First-principles data

Formula, Space group, Case, Functional, Remark, Result, experiment
Y-Ag-Sn compound Y2AgSn, #123, -, PET-OMAD-S (machine-learned potential), -, elastic stiffness c44 40.38 GPa; Poisson's ratio from the Hill-averaged bulk and shear moduli 0.323; longitudinal sound velocity vl (polycrystalline) 3.760 km/s; polycrystalline shear wave velocity 1.922 km/s; θD from the mean sound velocity 221.4 K, -
Sc-Zn-In compound ScZnIn, #216, -, GGA-PBEsol, doubtful, electron-phonon resistivity at 300 K 31.3 μΩ cm, -
RhPdO2 (rhodium palladium oxide), #166, -, r²SCAN, -, electron-phonon resistivity at 300 K 13.6 μΩ cm, "resistivity = 10 μΩ cm (in the basal plane, 300 K, ion-beam-patterned bar)"
D03 Fe3Ga, Fm-3m, -, r²SCAN, doubtful, lowest optical phonon frequency at Γ (imaginary shown as negative) 165.7 1/cm, -
BaPtAuGe2, I-4m2, -, r²SCAN, -, formation enthalpy -0.60 eV atom⁻¹, -
Ca-Au-In-Ga compound CaAuInGa, #12, at 4.5 GPa, HSE12, -, computed energy gap 0.00 eV, -
stannite SnHgCu2Se4, -, applied [001]–[110] shear of +4.5%, r²SCAN, -, lowest optical phonon frequency at Γ (imaginary shown as negative) 35.60 1/cm, -
Ti2Sn3S10, P-3m1, on the lattice of Hf2Sn3S10, HSE06+D3(BJ), -, lowest optical phonon frequency at Γ (imaginary shown as negative) 16.84 1/cm, -
Nb-Ni compound NbNi2, #191, at 12 GPa, HSE, -, cell volume per atom 12.1 Å3/atom, -
RbAu3Si (rubidium gold silicide), #160, "+1.5% biaxial strain in (11-20), no Poisson relaxation", PET-OMat-S (machine-learned potential), -, elastic strain energy 4.020 meV per atom; average in-plane stress (σxx + σyy)/2 (tensile > 0) 1.730 GPa, -
Al4AsBi3, #25, -, MACE-MPA-0 (machine-learned potential), -, formation enthalpy -0.03 eV atom⁻¹, -
Cs-K-Cu-Ag compound CsK3Cu3Ag, #25, -, GGA-PBEsol, -, "near-Fermi-level density of states (DOS, window half-width ≈ 0.4 eV) 0.369 states/eV per atom; ω_max(Γ) of the simulation cell 241.3 1/cm; excess enthalpy over a mechanical mixture of Pmm2 Cs4Cu3Ag and Pmm2 K4Cu3Ag 6.386 meV per atom", -